formula, symmetry, system, functional, remark, result, expt.
Mn4FeIr3, I4/mmm, -, DFT-PBEsol, -, volume 12.8 Å³/atom, -
copper zinc scandium oxide CuZnScO₃, "P3m1, #156", -, r²SCAN+D3(BJ), -, density 5.791 g/cm³; mean distance to the nearest neighbour 2.101 Å; lattice constant a 3.151 Å; lattice constant c 7.400 Å; mean distance from the Sc site to its 6 nearest neighbours 2.120 Å, -
GeSe, "P6₃/mmc, #194", -, DFT-HSE06, -, volume 22.5 Å³/atom, GeSe (Pnma): volume 22.91 Å³/atom (diffraction)
C₁₃H₁₆Ru, "P1̄, #2", under an applied pressure of 6 GPa, HSE06+D3(BJ), doubtful: the cell isn't fully relaxed; without LO-TO splitting, highest zone-center phonon 3297 cm-1, -
LaPdPb2, Cmcm, -, DFT-PBEsol, without LO-TO splitting, highest zone-center phonon 186 cm-1, -
Ti3Pd2PtIn3, P-62m, -, DFT-HSE06, -, volume 17.5 Å³/atom, -
WRu8, I4/mmm, +4.5% shear strain between [001] and [110], r²SCAN-L, -, density of states within about 0.2 eV of the Fermi level 1.123 states/eV per atom, -
titanium hafnium carbide Ti₃HfC₄, "Cmmm, #65", -3% equibiaxial strain in (001), PET-OMat-S (machine-learned potential), -, volume 10.4 Å³/atom, -
Sr2CuPBi, P21/m, -, DFT-r2SCAN, -, density of states within about 0.2 eV of the Fermi level 0.567 states/eV per atom, -
stannite Ag2ZnSiSe4, I-42m, "-1.5% biaxial strain in the (001) plane, other dimensions held", DFT-HSE06, -, theoretical band gap 1.51 eV, -
intermetallic Gd₃MgCd₁₂, "P6̄m2, #187", -, DFT-r2SCAN, -, magnetic moment 1.42 μB/atom, -
PbN₃Cl, "P2₁/m, #11", -, GW (G0W0 from r²SCAN), -, theoretical smallest direct gap 4.437 eV; median energy of the optical transitions 7.165 eV, -
scheelite-type ZrGeO₄, -, -0.5% equibiaxial strain in (001), PET-OMat-S (machine-learned potential), -, volume 10.7 Å³/atom, unstrained ZrGeO4 (I41/a): volume 10.41 Å³/atom (diffraction)
Hf5Fe4Ga, P4/mmm, -, MACE-MPA-0 (machine-learned potential), -, bulk modulus 130 GPa, -
Ca₂Cs₂PAs, "P4mm, #99", -, MACE-MPA-0 (machine-learned potential), -, bulk modulus 24 GPa, -
intermetallic Rh₄NiAl₅, "P4/mmm, #123", -, DFT-PBEsol, -, density of states within about 0.2 eV of the Fermi level 0.367 states/eV per atom; shear modulus (Hill average) 95.71 GPa; Young's modulus (Hill average) 248.3 GPa; elastic constant C11 307.4 GPa; elastic constant C12 137.2 GPa; elastic constant C13 169.4 GPa, -